Simulation summary

According to HSE06, the (100) surface of RbLiZnO2 [I-4m2] (7.0 Å film) has a computed minimum direct band gap of 3.145 eV.
According to GAM, CaB2C2 [I4/mcm] has a cell volume per atom of 10.7 Å^3/atom.
At the HSE06+D3(BJ) level, a tin substitutional on antimony (SnSb) (site 2 of 2) in MgSb4Te7 [P-3m1] (substituted fraction x = 1/12) (remark: doubtful: the k-mesh, or the interpolation on it, may be too coarse) shows a computed max. energy gap near EF of 0.470 eV.
At the r2SCAN level, Fe substituting for Mn in Y2ZnMnO6 [C2/m] (1 in 4) shows a ΔE_sub of 2.37 eV.
At the LDA level, D03 Fe3Ga shows a DOS within ~0.4 eV of EF of 1.108 states/eV per atom, a spin polarisation near the Fermi level of -26.10 % and a maximum atom-resolved spin moment of 2.377 μB. In experiments on it, the ordered moment is 2.5 μB (for Fe).
At the PBEsol level, HfTi5N4 [P-1] shows a DOS within ~0.4 eV of EF of 0.538 states/eV per atom.
At the MS0 level, a gold substitutional on cadmium (AuCd) (next to 4 S) in Mg2Cd3S4Te [I-4m2] (substituted fraction x = 1/15) (remark: doubtful: it includes the strain energy of another functional's geometry) shows a ΔE_sub of 2.71 eV.
At the PBEsol level, the (100) surface of Sr2In2O5 [C2/m] (14.4 Å film) shows an ionization potential of 4.11 eV.
At the LDA level, a tin substitutional on bismuth (SnBi) in Zr6FeBi2 [P31m] (substituted fraction x = 1/6) (remark: doubtful: it includes the strain energy of another functional's geometry) shows a ΔE_sub of -0.17 eV.
At the r2SCAN+SOC level, Ba2As(110) [Fm-3m] (8.2-Å-thick slab) shows a work function of 2.43 eV.
At the PBEsol level, YScIn2N4(100) [I-4m2] (11.8-Å-thick slab) shows a computed minimum direct band gap of 1.113 eV.
At the LDA level, Y4BiP3S4 [I-42m] (remark: doubtful: it includes the strain energy of another functional's geometry) shows an enthalpy of formation of -1.62 eV per atom.